Sr$_2$Si$_5$N$_8$ (#9) by the Bethe-Salpeter equation (on r2SCAN's bands) => Bethe-Salpeter binding energy E$_b$ of the first singlet exciton 0.458 eV, singlet–triplet energy gap ΔE$_{ST}$ 74.5 meV, energy difference ΔE between the first non-dark singlet state and the lowest singlet state 0.000 meV
beta-gallium oxide (#12) by the Bethe-Salpeter equation (on r2SCAN's bands) => Bethe-Salpeter binding energy E$_b$ of the first singlet exciton 0.253 eV, E(first bright exciton) − E(S$_1$) 0.000 meV, energy difference ΔE between the first non-dark singlet state and the lowest singlet state 0.000 meV; vs lab value: exciton binding 0.12 eV (by spectroscopic ellipsometry, on a single crystal)
LiGeNbO$_5$ (#62) by the Bethe-Salpeter equation (on r2SCAN's bands) => Bethe-Salpeter binding energy E$_b$ of the first singlet exciton 1.501 eV, singlet–triplet energy gap ΔE$_{ST}$ 275.2 meV, energy difference ΔE between the first non-dark singlet state and the lowest singlet state 145 meV
RbHgCl$_3$ (#62) by the Bethe-Salpeter equation (on r2SCAN's bands) => Bethe-Salpeter binding energy E$_b$ of the first singlet exciton 1.312 eV, E(first bright exciton) − E(S$_1$) 13 meV, energy difference ΔE between the first non-dark singlet state and the lowest singlet state 13 meV, total oscillator strength of the lowest bright exciton 0.34 per nm³, oscillator strength of the first bright exciton along its strongest polarization direction 1.0 per nm³, singlet–triplet energy gap ΔE$_{ST}$ 576.5 meV
magnetoplumbite-type strontium hexagallate by the Bethe-Salpeter equation (on r2SCAN's bands) => Bethe-Salpeter binding energy E$_b$ of the first singlet exciton 0.231 eV, energy difference ΔE between the first non-dark singlet state and the lowest singlet state 217 meV
HfGe$_2$O$_6$ (#15) by the Bethe-Salpeter equation (on r2SCAN's bands) => Bethe-Salpeter binding energy E$_b$ of the first singlet exciton 0.884 eV, singlet–triplet energy gap ΔE$_{ST}$ 334.2 meV, oscillator strength of the first bright exciton along its strongest polarization direction 2.2 per nm³, total oscillator strength of the lowest bright exciton 0.73 per nm³, energy difference ΔE between the first non-dark singlet state and the lowest singlet state 0.000 meV, E(first bright exciton) − E(S$_1$) 386 meV
monoclinic bismuth oxide by the Bethe-Salpeter equation (on r2SCAN's bands) => Bethe-Salpeter binding energy E$_b$ of the first singlet exciton 0.205 eV, singlet–triplet energy gap ΔE$_{ST}$ 83.1 meV, oscillator strength of the first bright exciton along its strongest polarization direction 0.8 per nm³, total oscillator strength of the lowest bright exciton 0.26 per nm³, energy difference ΔE between the first non-dark singlet state and the lowest singlet state 26 meV, E(first bright exciton) − E(S$_1$) 26 meV
NbAs$_3$O$_8$ (#7) by the Bethe-Salpeter equation (on r2SCAN's bands) => Bethe-Salpeter binding energy E$_b$ of the first singlet exciton 0.591 eV, E(first bright exciton) − E(S$_1$) 345 meV, energy difference ΔE between the first non-dark singlet state and the lowest singlet state 221 meV, total oscillator strength of the lowest bright exciton 0.15 per nm³, oscillator strength of the first bright exciton along its strongest polarization direction 0.4 per nm³, singlet–triplet energy gap ΔE$_{ST}$ 97.6 meV
hexagonal perovskite Ba$_5$Nb$_4$O$_{15}$ by the Bethe-Salpeter equation (on r2SCAN's bands) => Bethe-Salpeter binding energy E$_b$ of the first singlet exciton 0.691 eV, singlet–triplet energy gap ΔE$_{ST}$ 153.0 meV, oscillator strength of the first bright exciton along its strongest polarization direction 0.2 per nm³, total oscillator strength of the lowest bright exciton 0.16 per nm³, energy difference ΔE between the first non-dark singlet state and the lowest singlet state 106 meV, E(first bright exciton) − E(S$_1$) 106 meV
Ba2SmSbO6 (Fm-3m) by the Bethe-Salpeter equation (on r2SCAN's bands) => Bethe-Salpeter binding energy E$_b$ of the first singlet exciton 0.482 eV, singlet–triplet energy gap ΔE$_{ST}$ 222.3 meV, energy difference ΔE between the first non-dark singlet state and the lowest singlet state 482 meV
magnesium zirconate (#148), gap: G0W0 by the Bethe-Salpeter equation (on r2SCAN's bands) => Bethe-Salpeter binding energy E$_b$ of the first singlet exciton 1.074 eV, E(first bright exciton) − E(S$_1$) 4 meV, energy difference ΔE between the first non-dark singlet state and the lowest singlet state 4 meV, total oscillator strength of the lowest bright exciton 0.20 per nm³, oscillator strength of the first bright exciton along its strongest polarization direction 0.6 per nm³, singlet–triplet energy gap ΔE$_{ST}$ 193.1 meV
cubic Sc2O3 (Ia-3) by the Bethe-Salpeter equation (on r2SCAN's bands) => Bethe-Salpeter binding energy E$_b$ of the first singlet exciton 0.538 eV, oscillator strength of the first bright exciton along its strongest polarization direction 0.3 per nm³, total oscillator strength of the lowest bright exciton 0.26 per nm³, energy difference ΔE between the first non-dark singlet state and the lowest singlet state 151 meV, E(first bright exciton) − E(S$_1$) 280 meV
AsPO$_5$ (#19) by the Bethe-Salpeter equation (on r2SCAN's bands) => Bethe-Salpeter binding energy E$_b$ of the first singlet exciton 0.940 eV, singlet–triplet energy gap ΔE$_{ST}$ 269.9 meV, energy difference ΔE between the first non-dark singlet state and the lowest singlet state 13 meV, E(first bright exciton) − E(S$_1$) 600 meV
Ba2ZnGe2O7 (P-421m) by the Bethe-Salpeter equation (on r2SCAN's bands) => Bethe-Salpeter binding energy E$_b$ of the first singlet exciton 0.676 eV, singlet–triplet energy gap ΔE$_{ST}$ 269.9 meV, oscillator strength of the first bright exciton along its strongest polarization direction 2.5 per nm³, total oscillator strength of the lowest bright exciton 1.65 per nm³, energy difference ΔE between the first non-dark singlet state and the lowest singlet state 69 meV, energy of the first bright exciton relative to the lowest singlet 69 meV
Sr$_3$Sc$_2$Ge$_3$O$_{12}$ (#230), gap: HSE06 by the Bethe-Salpeter equation (on r2SCAN's bands) => Bethe-Salpeter binding energy E$_b$ of the first singlet exciton 0.499 eV, E(first bright exciton) − E(S$_1$) 0.000 meV, energy difference ΔE between the first non-dark singlet state and the lowest singlet state 0.000 meV, total oscillator strength of the lowest bright exciton 0.19 per nm³, oscillator strength of the first bright exciton along its strongest polarization direction 0.2 per nm³, singlet–triplet energy gap ΔE$_{ST}$ 52.3 meV
MgTeO$_4$ (#13) by the Bethe-Salpeter equation (on r2SCAN's bands) => Bethe-Salpeter binding energy E$_b$ of the first singlet exciton 0.608 eV, E(first bright exciton) − E(S$_1$) 69 meV, energy difference ΔE between the first non-dark singlet state and the lowest singlet state 69 meV, total oscillator strength of the lowest bright exciton 0.31 per nm³, oscillator strength of the first bright exciton along its strongest polarization direction 0.9 per nm³, singlet–triplet energy gap ΔE$_{ST}$ 251.4 meV